MgYPd2 (P4/mmm) by PET-OMat-S (machine-learned potential) => bulk modulus B 85 GPa
HfZr2S3Se3 (#156) by rVV10 => bulk modulus B 37 GPa
W2IrRu intermetallic (#123) by PET-OMat-S (machine-learned potential) => bulk modulus B 317 GPa
Ni3V2O8 (P-1) by GGA-PBEsol => bulk modulus B 62 GPa [measured: Ni3V2O8 (orthorhombic kagome staircase, Cmce): bulk modulus = 139 GPa (300 K, high-pressure synchrotron powder XRD)]
Fe2Co3Si (iron cobalt silicide) (#164) by HSEsol => bulk modulus B 226 GPa
WTiZrSnS8 (#2) by GGA-PBEsol => bulk modulus B 36 GPa
Cu2MgSiS4 (I-42m) by r²SCAN => bulk modulus B 82 GPa
MoFeCoPb intermetallic (#216) by GGA-PBEsol => bulk modulus B 199 GPa
Zr6ScGa2O3 (zirconium scandium gallium oxide) (#12) by GGA-PBEsol => bulk modulus B 122 GPa
RbKS (rubidium potassium sulfide) (#131) by PET-OMAD-S+D3(BJ) (machine-learned potential) => bulk modulus B 21 GPa
MgZn3Se4 (magnesium zinc selenide) (#215) by LDA => bulk modulus B 65 GPa
InAsS3Se (#1) by SevenNet-l3i5 (machine-learned potential) => bulk modulus B 12 GPa
Nb3Cr intermetallic (#71) by MACE-MPA-0 (machine-learned potential) => bulk modulus B 198 GPa
TaNbP2O10 (#38) by HISS => bulk modulus B 142 GPa
SnHfSiGeO7 (#1) by GGA-PBEsol => bulk modulus B 104 GPa
CaSn3Te4 (calcium tin telluride) (#221) by r²SCAN => bulk modulus B 44 GPa
CuMgAs (P63mc) by GGA-PBEsol => bulk modulus B 62 GPa
Ba4Ag intermetallic (#221) by HSE => bulk modulus B 12 GPa
marcasite iron ditelluride by r²SCAN => bulk modulus B 98 GPa
CaZn2PCl3 (#6) by PET-OMAD-S+D3(BJ) (machine-learned potential) => bulk modulus B 36 GPa
PdCuSb2 (palladium copper antimonide) (#164) by SevenNet-l3i5 (machine-learned potential) => bulk modulus B 92 GPa
La4N2Te3 (#15) by PET-OMAD-S (machine-learned potential) => bulk modulus B 45 GPa
ZrRhSb (F-43m) by GGA-PBEsol => bulk modulus B 152 GPa
ScZn2 (P-3m1) by GGA-PBEsol => bulk modulus B 86 GPa